{"formula": "Si2N2O", "sg": "Cmc2_1", "case": "(110) surface, 14.2-Å-thick slab", "xc": "DFT-PBE", "electron affinity (EA) [eV]": 3.04}
{"formula": "Mg4TeSe3", "sg": "R3m", "case": "(11-20) surface, 6.5-Å-thick slab", "xc": "DFT-PBEsol", "electron affinity (EA) [eV]": 3.16}
{"formula": "AuAlC2N4", "sg": "C2/m", "case": "neutral native Al interstitial, simulation box of 24 atoms", "xc": "rSCAN", "remark": "doubtful", "net spin magnetization integrated over the cell [μB]": 0.111, "largest atomic spin magnetic moment [μB]": 0.007}
{"formula": "Sn3Si7", "sg": "I-4m2", "xc": "DFT-PBEsol", "mean density of states in a window of roughly ±0.4 eV centred on EF [states/eV per atom]": 0.154}
{"formula": "Cs2CdHgCl6", "sg": "Fm-3m", "xc": "DFT-PBEsol", "maximum phonon frequency at Γ (simulation cell) [cm⁻¹]": 281.9}
{"formula": "Ba3SrS6", "sg": "Imm2", "xc": "PBEsol+D3(BJ)", "remark": "doubtful: the cell and its end members may not have kept one structure", "ΔE_mix vs. I41md Ba2S3 and I41md Sr2S3 [meV per atom]": 2.630}
{"formula": "TiIrO4", "sg": "Cmmm", "case": "neutral interstitial N atom, 24-atom simulation cell, with respect to the elemental phases", "xc": "PET-MAD-S 1.6 (machine-learned potential)", "ΔEf [eV]": 3.58}
{"formula": "zinc-blende AlP", "sg": "F-43m", "case": "(110) surface, 3.9-Å-thick slab", "xc": "DFT-PBEsol", "ionization potential [eV]": 6.06}
{"formula": "YScInN3", "case": "thin film exposing the (010) face, approximately 7 Å thick, indexed in the ordered unit cell, with Al on the outermost Y sites", "xc": "DFT-PBE", "electron affinity (EA) [eV]": 3.89}
{"formula": "CoFe", "case": "(11-20) film, about 9 Å thick", "xc": "DFT-PBE", "remark": "doubtful: a missing or small moment may come from starting with too little spin, or none", "mean distance to the closest neighbouring atom [Å]": 2.354, "thickness excluding van der Waals radii [Å]": 7.199}
{"formula": "WMo2", "sg": "Fmmm", "case": "(100) surface, 7.8-Å-thick slab", "xc": "DFT (r2SCAN)", "mean density of states in a window of roughly ±0.2 eV centred on EF [states/eV per atom]": 0.886}
{"formula": "HfTiN2", "sg": "Pmmn", "case": "(010) surface, 8.7-Å-thick slab", "xc": "r²SCAN+rVV10", "calculated VBM–CBM gap [eV]": 0.00}
{"formula": "MoSTe", "sg": "R3m", "case": "isolated sheet, 2-layer slab", "xc": "PBE+D3(BJ)", "cleaving energy [J/m^2]": 0.79}
{"formula": "B1 InN", "xc": "DFT (LDA)", "mean density of states in a window of roughly ±0.2 eV centred on EF [states/eV per atom]": 0.039}
{"formula": "SrCaZn4P4", "sg": "C2/m", "xc": "DFT-PBEsol", "longitudinal wave velocity of the polycrystalline aggregate [km s⁻¹]": 5.503, "isotropic aggregate VS [km s⁻¹]": 3.226, "Debye temperature (elastic) [K]": 397.5}
{"formula": "TaMoC2", "sg": "Imm2", "case": "(100) surface, 8.8-Å-thick slab", "xc": "PET-OMAD-S (machine-learned potential)", "γ_surf [J/m^2]": 3.18}
{"formula": "Te", "sg": "Pm-3m", "case": "(001) surface, 12.8-Å-thick slab", "xc": "DFT (r2SCAN)", "mean density of states in a window of roughly ±0.2 eV centred on EF [states/eV per atom]": 0.521}
{"formula": "2H-NbSe2", "sg": "P6_3/mmc", "xc": "r²SCAN+D3(BJ)", "length of lattice vector a [Å]": 3.460, "lattice parameter c [Å]": 12.55, "mass density [g/cm^3]": 6.405, "mean distance to the closest neighbouring atom [Å]": 2.596, "avg. interlayer spacing [Å]": 6.274, "measured": "a = 3.445 Å (powder X-ray diffraction), density = 6.3 g/cm³"}
{"formula": "MnFeAl2F10", "sg": "C2/m", "xc": "SevenNet-l3i5 (machine-learned potential)", "atomic volume [Å³ per atom]": 12.5}
{"formula": "ZrTiTe3Se", "case": "isolated sheet", "xc": "r²SCAN+SOC", "remark": "doubtful: it includes the strain energy of another functional's geometry", "mixing energy relative to isostructural ZrTiSe4 and ZrTiTe4 sheets [meV per atom]": 2.689}
{"formula": "BiSb3Te6", "sg": "Pm", "case": "sheet, 2 layers", "xc": "PBE+D3(BJ)", "ionization potential [eV]": 4.73}
{"formula": "Ge3Si", "sg": "P-1", "case": "neutral Ge vacancy (next to 2 Ge and 2 Si), 32-atom cell", "xc": "DFT (r2SCAN)", "average outward movement of the atoms coordinating the defect site [Å]": -0.243, "maximum host-atom displacement [Å]": 0.352}
{"formula": "In2GaP3", "sg": "P3m1", "case": "substitutional Si impurity at the P site (site 5 of 6), 4.17% Si-doped", "xc": "LAK", "remark": "doubtful", "net spin magnetization integrated over the cell [μB]": 0.333, "largest atomic spin magnetic moment [μB]": 0.040}
{"formula": "Si3Ge2Sn", "sg": "P3m1", "case": "substitutional In impurity at the Sn site, substituted fraction x = 1/4", "xc": "DFT-PBEsol", "mean density of states in a window of roughly ±0.4 eV centred on EF [states/eV per atom]": 0.116}